Calculated properties

When cubic K2SiF6 (Fm-3m) (+3% biaxial strain in the (001) plane, other dimensions held) is calculated with DFT-PBE (remark: without LO-TO splitting), the highest zone-center phonon is 696 cm-1. Measurements on unstrained K2SiF6 (cubic, Fm-3m) find a highest zone-centre phonon of 722 cm⁻¹ (powder, infrared and INS). When Ga<sub>3</sub>InTe<sub>2</sub>Se<sub>2</sub> (P3m1) ((0001) biaxial strain, ε<sub>∥</sub> = +2%, ε<sub>⊥</sub> = 0) is calculated with PET-OMat-S+D3(BJ) (machine-learned potential), the energy relative to the unstrained cell is 6.676 meV/atom and the mean in-plane stress, positive in tension is 1.772 GPa. We ran WC on a sheet of SnTiS<sub>4</sub> (isotropic in-plane strain of +1.2%) (remark: doubtful: the gap is so narrow that the bands may be crossed or inverted) and found that its computed band gap is 0.1 eV. We ran PET-OMAD-S (machine-learned potential) on BiNbO4 (P-4m2) and found that its lowest optical phonon at the zone centre (negative if imaginary) is -172.9 cm⁻¹. We ran DFT-PBE on ordered NiP<sub>0.5</sub>As<sub>0.5</sub> (C2/m) (P = 8 GPa) and found that its density of states at the Fermi level is 0.416 states/eV per atom. When TiZrPb<sub>2</sub>O<sub>6</sub> (P4/mmm) is calculated with WC (remark: without LO-TO splitting), the highest zone-center phonon is 749 cm-1. When YBe<sub>2</sub>N<sub>2</sub>Cl (P-6m2) (ε<sub>biax</sub> = +0.8% in the (0001) plane) is calculated with GLLB-SC (remark: doubtful), the hole mass (harmonic mean over directions) is 1.375 m_e. When ZrTiN2O (Cm) is calculated with DFT-PBE, the electron effective mass is 1.18 m_e.